{"formula": "cubic AuIn2", "sg": "Fm-3m", "case": "-2% biaxial strain in the (001) plane", "xc": "LDA+SOC", "mean density of states in a window of roughly ±0.2 eV centred on EF [states/eV per atom]": 0.346, "mean Fermi velocity ⟨vF⟩ [10⁵ m/s]": 10.95}
{"formula": "LiCoTe2", "sg": "R-3m", "xc": "PBEsol", "mean density of states in a window of roughly ±0.2 eV centred on EF [states/eV per atom]": 0.506, "mean Fermi velocity ⟨vF⟩ [10⁵ m/s]": 2.727}
{"formula": "δ-titanium hydride", "sg": "Fm-3m", "xc": "r2SCAN", "mean density of states in a window of roughly ±0.2 eV centred on EF [states/eV per atom]": 0.552, "mean Fermi velocity ⟨vF⟩ [10⁵ m/s]": 1.980, "ħω_p (directional average) [eV]": 2.939, "direction-averaged ρλ [10⁻¹⁶ Ω m²]": 10.89}
{"formula": "anti-NiAs-type niobium nitride", "xc": "PBEsol", "mean density of states in a window of roughly ±0.2 eV centred on EF [states/eV per atom]": 0.200, "mean Fermi velocity ⟨vF⟩ [10⁵ m/s]": 4.770, "ħω_p (directional average) [eV]": 3.474, "in-plane Drude plasma frequency [eV]": 3.245, "c-axis unscreened plasma energy [eV]": 3.892, "direction-averaged ρλ [10⁻¹⁶ Ω m²]": 20.70, "observed": "NbN (Fm-3m): plasma energy 9.15 eV (film, Drude-Lorentz fit to a published dielectric function), plasma energy 7.17 eV (film, 295 K, Drude-Lorentz fit to published optical spectra)"}
{"formula": "indium monotelluride-II", "case": "-1% biaxial strain in the (111) plane", "xc": "r2SCAN", "mean density of states in a window of roughly ±0.2 eV centred on EF [states/eV per atom]": 0.462, "mean Fermi velocity ⟨vF⟩ [10⁵ m/s]": 9.777, "average in-plane stress (σxx + σyy)/2 (tensile > 0) [GPa]": -0.671}
{"formula": "copper", "case": "+1% uniaxial strain along [111]", "xc": "PBEsol", "mean density of states in a window of roughly ±0.2 eV centred on EF [states/eV per atom]": 0.299, "mean Fermi velocity ⟨vF⟩ [10⁵ m/s]": 10.86, "ħω_p (directional average) [eV]": 9.057, "in-plane Drude plasma frequency [eV]": 9.065, "c-axis unscreened plasma energy [eV]": 9.042, "direction-averaged ρλ [10⁻¹⁶ Ω m²]": 6.545, "observed": "unstrained Cu (Fm-3m): plasma energy 8.9 eV, plasma energy 8.8 eV (Drude fit to optical data), plasma energy 9.3 eV (bulk, Drude parameter)"}
{"formula": "tetragonal AlMo3", "sg": "P4/mmm", "xc": "PBEsol", "remark": "doubtful", "mean density of states in a window of roughly ±0.2 eV centred on EF [states/eV per atom]": 0.871, "mean Fermi velocity ⟨vF⟩ [10⁵ m/s]": 3.299}
{"formula": "rhombohedral Zn3In2", "sg": "R-3m", "case": "on the lattice of Li3In2", "xc": "PBEsol", "mean density of states in a window of roughly ±0.2 eV centred on EF [states/eV per atom]": 0.396, "ħω_p (directional average) [eV]": 11.71, "in-plane Drude plasma frequency [eV]": 11.71, "c-axis unscreened plasma energy [eV]": 11.71, "direction-averaged ρλ [10⁻¹⁶ Ω m²]": 5.910, "ρ0λ within the basal plane [10⁻¹⁶ Ω m²]": 5.894}
{"formula": "tetragonal TiMoN", "sg": "I41md", "xc": "optB88-vdW", "mean density of states in a window of roughly ±0.2 eV centred on EF [states/eV per atom]": 0.749}
{"formula": "B2 rhodium aluminide", "case": "-1.5% uniaxial strain along [111]", "xc": "WC", "mean density of states in a window of roughly ±0.2 eV centred on EF [states/eV per atom]": 0.265, "mean Fermi velocity ⟨vF⟩ [10⁵ m/s]": 5.228, "total energy per atom referenced to zero strain [meV per atom]": 2.846, "σ_uniaxial (tensile > 0) [GPa]": -4.824}
{"formula": "SnGe", "sg": "P-3m1", "xc": "WC", "mean density of states in a window of roughly ±0.2 eV centred on EF [states/eV per atom]": 0.226, "mean Fermi velocity ⟨vF⟩ [10⁵ m/s]": 4.390}
{"formula": "rock-salt NbC", "sg": "Fm-3m", "xc": "PBEsol", "mean density of states in a window of roughly ±0.2 eV centred on EF [states/eV per atom]": 0.358, "mean Fermi velocity ⟨vF⟩ [10⁵ m/s]": 8.179, "Voigt–Reuss–Hill shear modulus [GPa]": 220.8, "E_VRH [GPa]": 539.0, "C11 [GPa]": 721.3, "C12 [GPa]": 122.0, "observed": "shear modulus 200 GPa (cubic, 293 K), Young's modulus 580 GPa, C11 620 GPa (rock salt, single crystal), C12 200 GPa (rock salt, single crystal)"}
{"formula": "hexagonal boron phosphide", "sg": "P63/mmc", "xc": "GFN1-xTB (tight binding)", "remark": "doubtful: it relaxed to a cell whose proportions differ from the given one's by over 8%", "mean density of states in a window of roughly ±0.2 eV centred on EF [states/eV per atom]": 0.455, "mean Fermi velocity ⟨vF⟩ [10⁵ m/s]": 8.796, "energy relative to wurtzite [meV per atom]": 1063}
{"formula": "tetragonal ZrRuPtSi2", "sg": "I-4m2", "xc": "PBEsol", "mean density of states in a window of roughly ±0.2 eV centred on EF [states/eV per atom]": 0.370}
{"formula": "AlPN2", "sg": "P-4m2", "xc": "revTPSS", "mean density of states in a window of roughly ±0.2 eV centred on EF [states/eV per atom]": 0.216}
{"formula": "tetragonal Ti2Ag", "sg": "I4/mmm", "case": "on the lattice of Ti2Cd", "xc": "PBEsol", "mean density of states in a window of roughly ±0.2 eV centred on EF [states/eV per atom]": 1.002, "mean Fermi velocity ⟨vF⟩ [10⁵ m/s]": 2.785}
{"formula": "body-centered cubic tantalum", "case": "+1.5% biaxial strain in the (001) plane, other dimensions held", "xc": "PBE", "mean density of states in a window of roughly ±0.2 eV centred on EF [states/eV per atom]": 1.399, "mean Fermi velocity ⟨vF⟩ [10⁵ m/s]": 5.653, "ħω_p (directional average) [eV]": 8.431, "in-plane Drude plasma frequency [eV]": 8.375, "c-axis unscreened plasma energy [eV]": 8.541, "direction-averaged ρλ [10⁻¹⁶ Ω m²]": 4.428, "observed": "unstrained Ta (Im-3m): plasma energy 6.2 eV, plasma energy 7.2 eV (295 K, Drude fit)"}
{"formula": "cubic MgAgBi", "sg": "F-43m", "xc": "PBEsol", "mean density of states in a window of roughly ±0.2 eV centred on EF [states/eV per atom]": 0.214, "mean Fermi velocity ⟨vF⟩ [10⁵ m/s]": 8.387, "Voigt–Reuss–Hill shear modulus [GPa]": 18.06, "E_VRH [GPa]": 49.20, "C11 [GPa]": 74.64, "C12 [GPa]": 51.97}
{"formula": "WHfN2", "sg": "P-6m2", "xc": "PBE", "mean density of states in a window of roughly ±0.2 eV centred on EF [states/eV per atom]": 0.161, "mean Fermi velocity ⟨vF⟩ [10⁵ m/s]": 2.485}
{"formula": "ZrWN", "sg": "P4/nmm", "xc": "PBE", "mean density of states in a window of roughly ±0.2 eV centred on EF [states/eV per atom]": 0.916}
{"formula": "AuGa2", "sg": "Fm-3m", "case": "+3% biaxial strain in the (001) plane", "xc": "LDA (VWN)", "mean density of states in a window of roughly ±0.2 eV centred on EF [states/eV per atom]": 0.322, "mean Fermi velocity ⟨vF⟩ [10⁵ m/s]": 10.86}
{"formula": "rhombohedral AlCu", "sg": "R-3m", "xc": "r2SCAN", "mean density of states in a window of roughly ±0.2 eV centred on EF [states/eV per atom]": 0.295, "mean Fermi velocity ⟨vF⟩ [10⁵ m/s]": 9.574, "ħω_p (directional average) [eV]": 8.170, "in-plane Drude plasma frequency [eV]": 8.562, "c-axis unscreened plasma energy [eV]": 7.324, "direction-averaged ρλ [10⁻¹⁶ Ω m²]": 7.981}
{"formula": "cubic yttrium hexaboride", "sg": "Pm-3m", "case": "+3% biaxial strain in the (001) plane", "xc": "PBEsol", "mean density of states in a window of roughly ±0.2 eV centred on EF [states/eV per atom]": 0.129, "total energy per atom referenced to zero strain [meV per atom]": 25.09, "average in-plane stress (σxx + σyy)/2 (tensile > 0) [GPa]": 13.04}
{"formula": "iridium", "case": "+1.2% uniaxial strain along [001]", "xc": "PBEsol+SOC", "mean density of states in a window of roughly ±0.2 eV centred on EF [states/eV per atom]": 0.922, "mean Fermi velocity ⟨vF⟩ [10⁵ m/s]": 7.307, "total energy per atom referenced to zero strain [meV per atom]": 2.940, "σ_uniaxial (tensile > 0) [GPa]": 5.681}
{"formula": "H-phase Ti2CS", "xc": "LDA", "mean density of states in a window of roughly ±0.2 eV centred on EF [states/eV per atom]": 0.242}
{"formula": "Zn3Ga2", "sg": "R-3m", "xc": "optB86b-vdW", "mean density of states in a window of roughly ±0.2 eV centred on EF [states/eV per atom]": 0.356}
{"formula": "cubic ScCd", "sg": "Pm-3m", "case": "on the lattice of AgCd", "xc": "LDA", "mean density of states in a window of roughly ±0.2 eV centred on EF [states/eV per atom]": 1.178, "mean Fermi velocity ⟨vF⟩ [10⁵ m/s]": 2.954, "Voigt–Reuss–Hill shear modulus [GPa]": 46.67, "E_VRH [GPa]": 127.6, "C11 [GPa]": 178.1, "C12 [GPa]": 151.0}
{"formula": "platinum", "case": "+3% biaxial strain in the (001) plane, other dimensions held", "xc": "r2SCAN", "mean density of states in a window of roughly ±0.2 eV centred on EF [states/eV per atom]": 1.876, "mean Fermi velocity ⟨vF⟩ [10⁵ m/s]": 3.963, "ħω_p (directional average) [eV]": 8.343, "in-plane Drude plasma frequency [eV]": 8.333, "c-axis unscreened plasma energy [eV]": 8.364, "direction-averaged ρλ [10⁻¹⁶ Ω m²]": 3.820, "observed": "unstrained Pt (Fm-3m): plasma energy 5.15 eV (Drude fit by eye to infrared optical constants); unstrained Pt (fcc, Fm-3m): plasma energy 5.15 eV (optical)"}
{"formula": "tetragonal diplatinum silicide", "case": "at 6 GPa", "xc": "r2SCAN", "mean density of states in a window of roughly ±0.2 eV centred on EF [states/eV per atom]": 0.236, "mean Fermi velocity ⟨vF⟩ [10⁵ m/s]": 11.07, "ħω_p (directional average) [eV]": 7.453, "in-plane Drude plasma frequency [eV]": 6.224, "c-axis unscreened plasma energy [eV]": 9.442, "direction-averaged ρλ [10⁻¹⁶ Ω m²]": 10.77}
{"formula": "hexagonal close-packed lutetium", "case": "at 1.5 GPa", "xc": "LDA", "mean density of states in a window of roughly ±0.2 eV centred on EF [states/eV per atom]": 1.548, "mean Fermi velocity ⟨vF⟩ [10⁵ m/s]": 3.481}
{"formula": "orthorhombic NbIr", "sg": "Pmma", "case": "on the lattice of WIr", "xc": "PW91", "mean density of states in a window of roughly ±0.2 eV centred on EF [states/eV per atom]": 0.901}
{"formula": "tetragonal ZrRuNiSi2", "sg": "I-4m2", "xc": "PBEsol", "mean density of states in a window of roughly ±0.2 eV centred on EF [states/eV per atom]": 0.475, "Voigt–Reuss–Hill shear modulus [GPa]": 98.80, "E_VRH [GPa]": 254.0, "C11 [GPa]": 298.7, "C12 [GPa]": 147.1, "C13 [GPa]": 136.9}